Simulation summary

PET-MAD-S 1.6 (machine-learned potential) run on silicon disulfide (No. 205) (remark: doubtful: it includes the strain energy of another functional's geometry) finished: energy of formation = -0.2 eV/atom; vs observed: SiS2 (Ibam): formation enthalpy = -250 kJ/mol (298 K, thermochemical tables)
DFT (PBEsol) run on InAl2BSb4 (No. 115) finished: energy of formation = 0.2 eV/atom
PET-OMat-S (machine-learned potential) run on MnAlB (No. 12) finished: energy of formation = -0.3 eV/atom
hybrid DFT (HSE06) run on BaGd2Se3 (C2/m), +0.8% biaxial strain in the (100) plane finished: density of states within about 0.4 eV of the Fermi level = 0.347 states/eV per atom, largest spin moment on one atom = 7.172 μB, energy relative to the unstrained cell = 1.080 meV/atom, mean in-plane stress, positive in tension = 0.757 GPa
optPBE-vdW run on In7N2PAs4 (Imm2) finished: volume = 25 Å³/atom
MACE-MPA-0 (machine-learned potential) run on V2FePd5 (No. 115) (remark: without LO-TO splitting) finished: top optical phonon = 202 cm-1
optB86b-vdW run on NiAgPd2In2 (P3m1), +2% biaxial strain in the (11-20) plane finished: density of states within about 0.2 eV of the Fermi level = 0.457 states/eV per atom
r2SCAN+D3(BJ) run on C6H2F4O2 (No. 14) (remark: without LO-TO splitting) finished: top optical phonon = 3447 cm-1
DFT (PBEsol) run on B2PAs (No. 160), ε_biax = +2.4% in the (10-10) plane finished: lowest optical phonon at the zone centre (negative if imaginary) = 178.2 cm⁻¹, mean electronic relative permittivity = 9.751, long-wavelength refractive index (mean over directions) = 3.123
rVV10 run on Cu2Se3 (R-3m) (remark: doubtful: the cell is unstable against strain in DFT) finished: elastic constant C11 = 111.0 GPa, elastic constant C12 = 53.03 GPa, elastic constant C13 = 51.52 GPa, elastic constant C33 = 88.01 GPa, elastic constant C44 = -76.70 GPa
AM05 run on lanthanum ferrite (No. 167) (remark: doubtful: it includes the strain energy of another functional's geometry) finished: energy of formation = -2.6 eV/atom; vs observed: LaFeO3 (Pnma): formation enthalpy = -1374 kJ/mol (298 K)
DFT-LDA run on MgZn3C4N8 (No. 166) (remark: doubtful: it includes the strain energy of another functional's geometry) finished: energy of formation = -0.3 eV/atom
r2SCAN+rVV10 run on Mn2GeBr6 (No. 162), P-31m ordering, 33% unlike pairs finished: density = 4.452 g/cm³, mean distance to the nearest neighbour = 2.703 Å, lattice constant a = 6.744 Å, lattice constant c = 12.54 Å
optB86b-vdW run on MgZrCoIn (No. 93) finished: density of states within about 0.4 eV of the Fermi level = 0.599 states/eV per atom
r2SCAN+D4 run on C18H14O2Se2 (No. 2), ε_biax = -1.5% in the (001) plane finished: hole mass (harmonic mean over directions) = 1.518 m_e, energy relative to the unstrained cell = 0.255 meV/atom, mean in-plane stress, positive in tension = -0.284 GPa
DFT-LDA run on VAg3 (No. 139) (remark: not the ground state) finished: volume = 16 Å³/atom
PET-OMat-S (machine-learned potential) run on CoNi4Cu2 (No. 12) finished: shear modulus (Hill average) = 81.03 GPa, Young's modulus (Hill average) = 212.3 GPa, Poisson's ratio (Hill average) = 0.310, longitudinal speed of sound in a polycrystal = 5.706 km/s, transverse speed of sound in a polycrystal = 2.993 km/s, elastic Debye temperature = 447.6 K
DFT (PBEsol) run on Rb2Li4Ac2BiSb3 (Cm) finished: energy of formation = -0.8 eV/atom
SevenNet-0 (machine-learned potential) run on Sc3NbCo4 (No. 123) finished: shear modulus (Hill average) = 29.95 GPa, Young's modulus (Hill average) = 84.07 GPa, elastic constant C11 = 179.4 GPa, elastic constant C12 = 137.6 GPa, elastic constant C13 = 122.8 GPa, elastic constant C33 = 180.5 GPa
DFT (r2SCAN) run on TiIrSi (Pnma), +0.5% uniaxial strain along [001] finished: volume = 15 Å³/atom
DFT (r2SCAN) run on BaCoBi2 (No. 63), AFM, alternating (001) planes finished: volume = 30 Å³/atom
DFT (PBEsol) run on Ba4Hf3S10 (No. 139), shear strain of +1.2% between the [100] and [001] directions finished: energy relative to the unstrained cell = 0.291 meV/atom, shear stress = 0.306 GPa
DFT (r2SCAN) run on Mn2Ti3GaS8 (No. 166) (remark: not the ground state; doubtful) finished: shear modulus (Hill average) = 31.42 GPa, Young's modulus (Hill average) = 83.62 GPa, elastic constant C11 = 122.7 GPa, elastic constant C12 = 51.95 GPa, elastic constant C13 = 61.06 GPa, elastic constant C33 = 154.6 GPa
DFT (PBEsol) run on strontium pyrovanadate (No. 63) finished: mean electron mass = 0.97 m_e
DFT (r2SCAN) run on WSb4 (No. 15) finished: computed band gap = 0.0 eV
PBEsol+SOC run on Fe3CoMnNi (P4mm), +0.8% biaxial strain in the (001) plane finished: density of states within about 0.2 eV of the Fermi level = 1.352 states/eV per atom, largest spin moment on one atom = 2.719 μB, largest orbital moment on one atom, in size = 0.066 μB
DFT (r2SCAN) run on Cu5Co7 (No. 156) finished: energy of formation = 0.1 eV/atom
rMS-RPBEl run on LaZnGa (Imm2) (remark: doubtful: it includes the strain energy of another functional's geometry) finished: energy of formation = -0.6 eV/atom
HSE06+BSE run on thortveitite-type magnesium pyroarsenate, ε_[010] = -1%, uniaxial finished: binding energy of the lowest direct exciton = 0.763 eV, energy of the lowest bright exciton = 4.652 eV, onset of strong absorption (10 per μm) = 4.520 eV, reflectance at 589 nm = 8.656 %, refractive index at 589 nm = 1.834
DFT (PBEsol) run on La3Ag2NiSn3 (No. 189) finished: lowest optical phonon at the zone centre (negative if imaginary) = 74.63 cm⁻¹
DFT (PBEsol) run on ordered Zn0.6Hg0.4Se (No. 160) finished: energy of formation = -0.4 eV/atom
hybrid DFT (HSE06) run on WRu8 (I4/mmm) finished: density of states within about 0.2 eV of the Fermi level = 0.865 states/eV per atom